* Nb3AlC [Pm-3m]: r²SCAN density of states within about 0.2 eV of the Fermi level 1.276 states/eV per atom
* Mg2GeO4 [Fd-3m]: WC volume 10 Å³ per atom; vs experimental value: volume = 10.01 Å³/atom (diffraction)
* Z phase (NbCrN): PBEsol+DMFT largest lasting moment of a d shell in the paramagnet 0.116 μB, largest instantaneous moment of a d shell 1.917 μB, mass enhancement of the quasiparticles 1.223
* La6MoO12 [R-3], at 2 GPa: r²SCAN lattice constant a 10.24 Å, lattice constant c 9.887 Å, density 6.216 g/cm³, mean distance to the nearest neighbour 2.181 Å, shortest distance from Mo to its first shell of neighbours 1.943 Å, longest distance from Mo to its first shell of neighbours 1.943 Å
* SrLaAg2Ga2 [P-3m1]: PBEsol (remark: doubtful: it relaxed to a cell whose proportions differ from the given one's by over 8%; without LO-TO splitting) highest zone-center phonon 161 cm⁻¹
* IrRhAgGa [F-43m]: PET-OMAD-S (machine-learned potential) formation energy 0.0 eV per atom
* Zn3Al [I4/mmm]: r²SCAN+rVV10 bulk modulus 92 GPa
* Mg2ScTaO6 [R3]: r²SCAN+rVV10 hole mass (harmonic mean over directions) 2.145 m_e
* BaNiSn3 [I4mm], +2% biaxial strain in the (001) plane: PBEsol (remark: without LO-TO splitting) highest zone-center phonon 200 cm⁻¹
* MgCN2 [R-3m], -1% biaxial strain in the (11-20) plane: PBEsol energy relative to the unstrained cell 2.143 meV/atom, mean in-plane stress, positive in tension -2.942 GPa
* MgSbSeSI [C2/m]: r²SCAN volume 27 Å³ per atom
* Sr3W2O9 [R-3m]: PBEsol (remark: without LO-TO splitting) highest zone-center phonon 888 cm⁻¹
* Y2SnN2 [I4/mmm]: r²SCAN volume 17 Å³ per atom
* ScB3As4 [P-4m2]: r²SCAN formation energy -0.1 eV per atom
* AlBP2 [R3m], +2% uniaxial strain along [0001]: r²SCAN volume 16 Å³ per atom
* Al2CTe [P-4m2]: PBEsol bulk modulus 93 GPa